| Compound | Symmetry | Theory | Modulus of elasticity in shear [GPa] | Elastic modulus [GPa] | experiment |
|---|---|---|---|---|---|
| ScAu2 | I4/mmm | DFT-r2SCAN | 52 | 137 | - |
| Zn16OS15 | I-43m | DFT-r2SCAN | 36 | 95 | - |
| Au2HfAl | Fm-3m | r2SCAN+rVV10 | 24 | 69 | - |
| FeSi31 | I-43m | DFT-r2SCAN | 64 | 157 | - |
| zinc-blende GaAs | F-43m | DFT-r2SCAN | 48 | 117 | shear modulus 46.6 GPa, Young's modulus 119 GPa (single crystal) |